monoclinic Nb₂FeSi₂ (niobium iron silicide) in C2/m, monoclinic by r2SCAN meta-GGA -> heat of formation -0.6 eV/atom
orthorhombic intermetallic Y₆ZnAl₅ in Cmmm, orthorhombic by r2SCAN meta-GGA -> colour parameter L* 82, a* coordinate in CIELAB color space 0.00, b* 3, chroma C* 3
C6H15NO4 in C2 by HSE06 hybrid DFT -> calculated minimum direct band gap 6.50 eV, calculated band gap with SOC 6.39 eV
Rb5Rh2O6 in C2/c by r2SCAN meta-GGA -> 4p-projected electron count per Rb site in the occupied bands 5.9, occupied Rb 4p band center relative to the valence band maximum -11.10 eV, 4d-projected electron count per Rh site in the occupied bands 7.1, occupied Rh 4d band center relative to the valence band maximum -3.21 eV, 2p-projected electron count per O site in the occupied bands 5.0, occupied O 2p band center relative to the valence band maximum -2.92 eV
MgNi6Al5 in Immm by r2SCAN meta-GGA -> imaginary part of the interband dielectric function at 3 eV 11, imaginary part of the interband dielectric function at 5 eV 8.3
orthorhombic SrAg₂GeS₄ in Pmn2₁, orthorhombic by HSE06 hybrid DFT -> calculated minimum direct band gap 2.72 eV, calculated band gap with SOC 2.33 eV [measured: SrAg2GeS4 (tetragonal Ag2BaGeS4 type, I-42m): band gap = 1.73 eV (powder, diffuse reflectance)]
monoclinic Ag₄MnSb₂S₆ in P2₁/c, monoclinic by r2SCAN meta-GGA -> ∂Eg/∂p -91.3 meV/GPa, calculated dE_g/d ln V 3.88 eV, calculated dE_g^dir/d ln V 3.91 eV, relative change in magnetic moment per unit volumetric strain, (dM/M)/(dV/V) 0.08, hydrostatic bulk modulus 42.5 GPa
ZrTiPdAg in P4mm by r2SCAN meta-GGA -> elastic constant C11 171 GPa, elastic constant C12 103 GPa, elastic constant C13 99.2 GPa, elastic constant C33 177 GPa, elastic constant C44 82.5 GPa, elastic constant C66 77.5 GPa
C4H4CdN4O6 in P21/c by r2SCAN+rVV10 -> calculated minimum direct band gap 2.87 eV
tetragonal MgPt₆Sb (magnesium platinum antimonide) in P4/mmm, tetragonal by r2SCAN meta-GGA -> colour parameter L* 84, a* coordinate in CIELAB color space -5, b* 4, chroma C* 7
CuHf2F11 in C2/c by r2SCAN meta-GGA -> electric field gradient (EFG) Vzz at copper nuclei -1.27 ×10²¹ V/m², quadrupole asymmetry parameter for copper 0.94, magnitude of e²qQ/h at the Cu site 6.74 MHz, highest pure quadrupole resonance frequency of copper 3.84 MHz, electric field gradient (EFG) Vzz at hafnium nuclei -17.3 ×10²¹ V/m², quadrupole asymmetry parameter for hafnium 0.24
tetragonal intermetallic RuCu₃Al₄ in P4/mmm, tetragonal by r2SCAN meta-GGA -> K0 156 GPa
K2Pb3(CO3)3F2 in P63/mmc by HSE06 hybrid DFT -> calculated minimum direct band gap 5.02 eV, calculated band gap with SOC 4.28 eV, calculated direct gap Eg,dir with spin-orbit coupling included 4.41 eV [measured: optical gap = 4.32 eV (powder, UV-vis diffuse reflectance)]
triclinic Rb₂PbO₂ (rubidium lead oxide) in P1̄, triclinic by HSE06 hybrid DFT -> calculated minimum direct band gap 2.70 eV, calculated band gap with SOC 2.69 eV, calculated direct gap Eg,dir with spin-orbit coupling included 2.69 eV
Eu3N2Cl in P63/mmc by HSE06 hybrid DFT -> calculated electronic band gap 0.3 eV
monoclinic NaAsBr₄ in C2/c, monoclinic by HSE06 hybrid DFT -> calculated electronic band gap 3.5 eV
monoclinic CaV₄O₈ (calcium vanadium oxide) in C2/m, monoclinic by r2SCAN+U -> K/G 1.95, longitudinal sound velocity vL 6.29 km/s, S-wave velocity VS 3.47 km/s, average elastic wave velocity vm 3.87 km/s, Debye temperature θD 494 K, amorphous limit of the lattice thermal conductivity 1.4 W m-1 K-1
monoclinic C₈H₆CuN₈ in C2/c, monoclinic by r2SCAN+rVV10 -> electric field gradient (EFG) Vzz at copper nuclei -12.5 ×10²¹ V/m², quadrupole asymmetry parameter for copper 0.31, magnitude of e²qQ/h at the Cu site 66.5 MHz, highest pure quadrupole resonance frequency of copper 33.8 MHz
monoclinic KRu₂O₈ (potassium ruthenium oxide) in C2/m, monoclinic by r2SCAN meta-GGA -> 3p-projected electron count per K site in the occupied bands 6.0, band center ε_3p − EF of occupied K states -13.06 eV, 4d-projected electron count per Ru site in the occupied bands 5.1, band center ε_4d − EF of occupied Ru states -7.35 eV, 2p-projected electron count per O site in the occupied bands 4.6, band center ε_2p − EF of occupied O states -4.37 eV
monoclinic Li₂AlRhO₄ (lithium aluminum rhodium oxide) in C2/m, monoclinic by r2SCAN + spin-orbit coupling -> spin-splitting energy ΔE (VB) 0.00 meV, valence-band spin-splitting coefficient α 0.00 eV Å, energy separation of the spin-split conduction bands 0.00 meV, conduction band spin splitting parameter αc 0.00 eV Å
hexagonal intermetallic TiVNi₆ in P6̄m2, hexagonal by r2SCAN meta-GGA -> real dielectric function ε1(633 nm) -0.99, imaginary part of the dielectric constant at a wavelength of 633 nm 44
triclinic WP₄O₁₃ in P1̄, triclinic by HSE06 hybrid DFT -> calculated electronic band gap 3.4 eV
Ni2CuAl in Cmmm by r2SCAN meta-GGA -> PDOS(EF) of nickel 3d orbitals per eV per atom of Ni 0.40, PDOS(EF) of copper 3d orbitals per eV per atom of Cu 0.17, PDOS(EF) of aluminum 3p orbitals per eV per atom of Al 0.26
tetragonal intermetallic Pd₃Au₄Bi in I4/mmm, tetragonal by r2SCAN meta-GGA -> 4d-projected electron count per Pd site in the occupied bands 9.4, band center ε_4d − EF of occupied Pd states -2.25 eV, 5d-projected electron count per Au site in the occupied bands 9.7, band center ε_5d − EF of occupied Au states -4.19 eV, 6s-projected electron count per Bi site in the occupied bands 1.9, band center ε_6s − EF of occupied Bi states -10.95 eV
TaMo2Fe9 in R-3m by r2SCAN meta-GGA -> calculated band gap with SOC 0.00 eV
hexagonal Hf₄SnAsN₂ in P6̄m2, hexagonal by r2SCAN meta-GGA -> colour parameter L* 80, a* coordinate in CIELAB color space -2, b* 3, chroma C* 4
monoclinic Rb₂Sr₂IrO₆ (rubidium strontium iridium oxide) in C2/m, monoclinic by r2SCAN meta-GGA -> dNN(Ir–O) 1.96 Å, dNN(Sr–O) 2.47 Å, dNN(Rb–O) 2.80 Å
monoclinic intermetallic Ag₆AuIn₂ in C2/m, monoclinic by r2SCAN meta-GGA -> average net Bader charge per Ag atom -0.08 e, average net Bader charge per Au atom -0.62 e, average net Bader charge per In atom 0.54 e
rhombohedral Na₃Li₃MnBr₈ (sodium lithium manganese bromide) in R3̄m, rhombohedral by r2SCAN+U+rVV10 -> heat of formation -1.7 eV/atom
rhombohedral intermetallic Ca₂Mg₁₅In₂ in R3̄m, rhombohedral by r2SCAN meta-GGA -> average net Bader charge per Ca atom 1.33 e, average net Bader charge per Mg atom 0.84 e, average net Bader charge per In atom -1.71 e
cubic intermetallic NbMn₄In in F4̄3m, cubic by r2SCAN meta-GGA -> colour parameter L* 82, a* coordinate in CIELAB color space 1, b* 6, chroma C* 6
LaTaN3 in C2/m by r2SCAN shifted to the HSE06 gap -> RI (long-wavelength limit) 2.67, electronic contribution to the dielectric constant 7.14, index of refraction at 589 nm 2.90, long-wavelength Δn 0.313, birefringence at a wavelength of 589 nm 0.495, photon energy at which the direct absorption coefficient reaches 1 μm⁻¹ 2.76 eV